{"formula": "CsLi₂Cl₃", "sg": "Cmcm", "case": "(110) slab, 14.6 Å thick layer", "xc": "MS2", "calculated VBM–CBM gap [eV]": 6.1}
{"formula": "Sr₄As₂O", "case": "(100) film, thickness t ≈ 7 Å (ordered-cell indices)", "xc": "DFT (PBEsol)", "calculated VBM–CBM gap [eV]": 0.0}
{"formula": "chalcopyrite AgGaS₂", "sg": "I4̄2d", "lab value": "band gap 2.62 eV (298 K)", "xc": "PBE0@PBE", "calculated VBM–CBM gap [eV]": 2.6}
{"formula": "beta-NaFeO2-type MgSiN₂", "lab value": "band gap 5.6 eV (X-ray emission and absorption)", "xc": "HSE06+D3(BJ)", "calculated VBM–CBM gap [eV]": 5.4}
{"formula": "MgF₂", "case": "(100) film, roughly 9 Å in thickness, outermost F sites occupied by H", "xc": "HSE06@PBE", "calculated VBM–CBM gap [eV]": 5.7}
{"formula": "beta-MgCl₂", "lab value": "MgCl2 (R-3m): band gap 9.2 eV", "xc": "PW91", "calculated VBM–CBM gap [eV]": 5.6}
{"formula": "Sc₂SeS₂", "case": "sheet", "xc": "HSE03", "calculated VBM–CBM gap [eV]": 2.0}
{"formula": "C", "sg": "Fd3̄m", "lab value": "band gap 5.48 eV (diamond, 298 K)", "xc": "HSE06@PBE", "calculated VBM–CBM gap [eV]": 5.3}
{"formula": "ScGaO3", "sg": "R32", "xc": "HSEsol", "calculated VBM–CBM gap [eV]": 5.6}
{"formula": "stishovite (SiO2)", "sg": "P42/mnm", "case": "(110) surface, 11.9 Å film", "lab value": "bulk SiO2 (P42/mnm): optical gap 8.75 eV (single crystal, 290 K, optical absorption threshold)", "xc": "DFT-LDA", "calculated VBM–CBM gap [eV]": 4.0}
{"formula": "Mo₃S₄Se₂", "sg": "Cm", "case": "sheet, number of layers: 1", "xc": "DFT-LDA", "calculated VBM–CBM gap [eV]": 1.7}
{"formula": "SrIn2SbP", "sg": "P63mc", "case": "(11-20) surface, 6.6 Å film", "xc": "DFT (PBEsol)", "calculated VBM–CBM gap [eV]": 0.0}